DFT results

We ran r2SCAN+rVV10 on MoW2Se3Te3 (P3m1) and found that its a-axis lattice constant is 3.426 Å, its unit-cell parameter c is 20.63 Å, its ρ is 8.578 g/cm^3, its average nearest-neighbor distance ⟨dNN⟩ is 2.631 Å, its minimum distance from Te to its nearest neighbors is 2.725 Å and its longest center-to-vertex distance in the Te coordination polyhedron is 2.750 Å.

We ran DFT (r2SCAN) on Cs₃SbO₄ (Imm2) (remark: doubtful) and found that its hole effective mass (harmonic mean over directions) is 4.230 m₀.

We ran MACE-MPA-0 (machine-learned potential) on CuGa3As2Se2 (P-4m2) and found that its elastic modulus C44 is 38.58 GPa, its ν (Hill average) is 0.294, its longitudinal sound speed in the polycrystalline material is 4.349 km/s, its polycrystalline transverse sound velocity is 2.348 km/s and its elastic Debye temperature θD is 273.4 K.

When Rb3NbO4 (I-42m) (+1.5% biaxial strain in the (100) plane) is calculated with hybrid DFT (HSE06), the CBM effective mass is 0.58 m₀.

When RbAlS₂ (Immm) is calculated with TASK, the hole effective mass (harmonic mean over directions) is 1.519 m₀ and the median energy of optical transitions is 9.387 eV.

When Li2BaSiO4 (I-42m) is calculated with rigid-ion Morse (force field), the cell volume per atom is 12.4 Å³/atom. Experiment gives Li2BaSiO4 (P63cm) a volume of 12.55 Å³/atom (298 K, diffraction).

When Hf₃Nb₃Ge₂Si (P6̄2m) is calculated with rSCAN, the optical reflectance for 589 nm light is 59.35 %, the refractive index n (λ = 589 nm) is 4.084, the extinction coefficient at 589 nm is 3.787, the refractive index n (λ = 193 nm) is 1.656 and the extinction coefficient at 193 nm is 1.952.

We ran rev-vdW-DF2 on BaO (P63mc) and found that its cell volume per atom is 24.1 Å³/atom.

We ran HSE12s on Gd2Au2In (P4/mbm) (remark: doubtful) and found that its electron spin polarization in an energy window around EF is -13.39 %.

We ran vdW-DF3-opt2 on pyrophyllite dehydroxylate (Al₂Si₄O₁₁) and found that its computed direct gap Eg,dir is 4.170 eV.

When Zr₂ReTe₆ (C2/m) is calculated with DFT (LDA), the density of states within about 0.2 eV of the Fermi energy is 0.794 states/eV per atom.

We ran WC on Y₃SiN (Pm3̄m) (lattice fixed to that of Y₃GeN) and found that its computed bandgap energy is 0.00 eV.